Computed values

crystal  symmetry  case  theory  remark  result  experiment
C7H3ClN2O2  P-1  -  r2SCAN+D3(BJ)  -  volume per atom 12.2 Å^3/atom  volume = 12.91 Å³/atom (294 K, diffraction)
Ba2SiSSe3  P21/m  -  HSE  -  cell length a 6.965 Å; unit cell dimension b 7.045 Å; lattice parameter c 9.133 Å; mass per unit volume 4.467 g cm⁻³; average nearest-neighbor distance 2.502 Å; angle β between the conventional lattice vectors a and c 108.5 °  -
sodium tetraselenophosphate  Pmn2_1  fixed Ag3PSe4 cell  GGA-PBEsol  -  calculated minimum direct energy gap 1.304 eV  -
AlRh2Ta  P4/mmm  under uniaxial strain of -3% in the [110] direction, other dimensions fixed  HSE  -  calculated band gap Eg 0.00 eV  -
Ni3Mn3Fe  P1  -  HSE  doubtful: it includes the strain energy of another functional's geometry  formation enthalpy 0.31 eV atom⁻¹  -
InPd2Hf  P4/mmm  -  r2SCAN+SOC  -  average DOS within approximately ±0.2 eV of the Fermi level 0.457 states/eV per atom; average electron speed at the Fermi level 4.539 10⁵ m/s  -
Pd3Sc2Y  P4/mmm  +0.8% (001) biaxial strain  vdW-DF-C09  -  average DOS within approximately ±0.2 eV of the Fermi level 0.689 states/eV per atom  -
Ni2AuTe6  P-31m  -  HSE  without LO-TO splitting  highest optical phonon frequency at Γ 224 cm^-1  -
MnCdSSe  Pmm2  magnetic moments reversed on every other (110) plane  GGA-PBEsol  -  volume per atom 23.6 Å^3/atom  -
ZrLu3As4  Cmmm  fixed Y3ZrAs4 cell  PET-OMat-S (machine-learned potential)  -  arithmetic mean of the Voigt and Reuss shear moduli 51.09 GPa; VRH-averaged elastic modulus E 124.6 GPa; Poisson's ratio from the Hill-averaged bulk and shear moduli 0.219; longitudinal sound speed in the polycrystalline material 4.183 km/s; transverse sound velocity vt of the polycrystalline aggregate 2.509 km/s; Debye temperature from elastic constants 288.8 K  -
BiLuC3N6  R3  -  LAK  doubtful  harmonic average of the effective mass of holes over crystal directions 1.963 m0  -
Al2Ga2NAs3  P-4m2  +0.75% (001) biaxial strain  r²SCAN  -  onset of the high-absorption region (α ≥ 10/μm) 1.905 eV; reflectivity R(λ = 589 nm) 30.38 %; real part of the complex refractive index at 589 nm 3.349; extinction coefficient at 589 nm 0.574; real part of the complex refractive index at 193 nm 1.724; extinction coefficient at 193 nm 2.787  -